With r²SCAN, we obtain for the neutral S vacancy (V_S) (site 3 of 7) in ordered Cd0.875Hg0.125S0.875Se0.125 [R3m, rhombohedral] (48-atom cell, from the pure elements) a defect formation enthalpy ΔH_f of 3.02 eV.

Calculations on ordered PtTeSe1.5S2.5 [P1, triclinic] with r2SCAN+rVV10 yield a ρ of 6.292 g cm⁻³, a mean NN distance of 2.479 angstrom, a unit-cell parameter a of 6.165 angstrom, a lattice constant b of 7.409 angstrom, a lattice constant c of 7.411 angstrom and an avg. distance from Se to its 3 NNs of 2.647 angstrom.

With HSE06@PBE, we obtain for a neutral Ge-on-Si antisite defect (Ge_Si) (site 1 of 4) in ordered Sn0.5Ge0.5Si2N4 [Pm, monoclinic] (28-atom cell) a calculated largest energy gap near the Fermi level of 4.218 eV and a calculated HOMO-LUMO energy gap ΔE_HL of 4.218 eV.

Calculations on Au3CuGa2(010) [Pmmn, orthorhombic] (10.7 Å film) with r²SCAN yield a calculated VBM–CBM gap of 0.00 eV.

Calculations on Sn at the In position (Sn_In) (site 2 of 3) in In5GaSb6 [P1, triclinic] (1 in 15) with HSE (remark: doubtful: it includes the strain energy of another functional's geometry) yield a ΔE_sub of 0.72 eV.

With GGA-PBEsol, we obtain for V3Ir [Fm-3m, cubic] a volume of 13.1 Å³/atom. As measured, V3Ir (Pm-3n) has a volume of 13.70 Å³/atom (diffraction).

Calculations on LaCu2SnSb [P4/nmm, tetragonal] with GGA-PBEsol (remark: without LO-TO splitting) yield a top zone-centre optical mode of 225 1/cm.

Calculations on N at the C position (N_C) (site 3 of 8) in Ti3Si5C8 [Pm, monoclinic] (1 in 16) with r²SCAN yield a ΔE_sub of -2.04 eV.

With r2SCAN+SOC, we obtain for the neutral Cu vacancy (V_Cu) (6-fold site) in Sc3Cu4Sn2 [P31m, trigonal] (27-atom cell, from the pure elements) (remark: doubtful: it includes the strain energy of another functional's geometry) a defect formation enthalpy ΔH_f of 1.49 eV.

With WC, we obtain for the neutral O vacancy (V_O) in a sheet of SrO4Cl2 (28-atom cell) (remark: doubtful) a CBM depth below vacuum of 2.46 eV.

With optB88-vdW, we obtain for the neutral Se vacancy (V_Se) (next to 3 Bi) in In2Bi2Se5 [P-3m1, trigonal] (36-atom cell, from the pure elements) (remark: doubtful: it includes the strain energy of another functional's geometry) a defect formation enthalpy ΔH_f of 1.29 eV.

Calculations on Ti at the Mn position (Ti_Mn) (next to 6 Mn and 8 V) in V2Mn3Al [P4/mmm, tetragonal] (1 in 12) with r²SCAN (remark: doubtful: it includes the strain energy of another functional's geometry) yield a ΔE_sub of 0.98 eV.

With MACE-MPA-0 (machine-learned potential), we obtain for HfFe2Ge [Fm-3m, cubic] a volume of 13.3 Å³/atom.

With vdW-DF3-opt2, we obtain for Cu2HgGeSe2Te2 [Fmm2, orthorhombic] a D(E) averaged from about 0.2 eV below to about 0.2 eV above E_F of 0.107 states/eV per atom.

With HISS, we obtain for a sheet of TiMo2S5Se [Cm] (2 layers) (remark: doubtful: this k-mesh is coarse for a metal) an ionization energy of 6.60 eV.

Calculations on PbCdSe2(10-10) [P6_3mc, hexagonal] (7.3 Å film) with GGA-PBEsol yield a CBM depth below vacuum of 3.95 eV.